Calculated properties

LDA gives At1 Bi1 S1 [P21/m] a hole mass (harmonic mean over directions) of 0.800 m_e, a shear modulus (Hill average) of 7.54 GPa, a Young's modulus (Hill average) of 19.98 GPa, a Poisson's ratio (Hill average) of 0.325 and a longitudinal speed of sound in a polycrystal of 2.000 km/s.
r²SCAN+SOC predicts that Ga2 Mo1 Ti3 [P2/m] has a volume of 15.6 Å³/atom.
HSE06 gives Cu4 Pd1 Sb1 [F-43m] (at 8 GPa) (remark: without LO-TO splitting) a top optical phonon of 351 cm-1.
r²SCAN+rVV10 gives TaNbCo4Al6 [I4/mmm] (on the lattice of TaNbRh4Al6) a net moment of 0.20 μB/atom.
AM05 gives TiRhCuAl [F-43m] an energy of formation of -0.61 eV/atom.
PET-MAD-S 1.6 (machine-learned potential) gives Al2 As5 B2 Ga1 [R3m] a bulk modulus of 86 GPa.
PET-OMAD-S (machine-learned potential) gives antiperovskite Y3SnC (remark: without LO-TO splitting) a top optical phonon of 401 cm-1.
optB88-vdW predicts that Co1 Ge3 La1 [I4mm] has a volume of 19.6 Å³/atom. When Co1 Ge3 La1 (I4mm) is measured, the volume is 18.67 Å³/atom (diffraction).
PBEsol predicts that NbPt2 [Cmcm] has a volume of 15.7 Å³/atom. As measured, NbPt2 (Immm) has a volume of 15.60 Å³/atom (diffraction).
LMBJ predicts that CaMgSe2 [R-3m] has a calculated smallest direct gap of 3.881 eV.
HSE06 gives Rb2AuI [Fm-3m] a calculated band gap of 3.33 eV.
DD-RSH-CAM gives F1 H2 Na2 Rb1 [I4/mmm] a calculated band gap of 6.74 eV.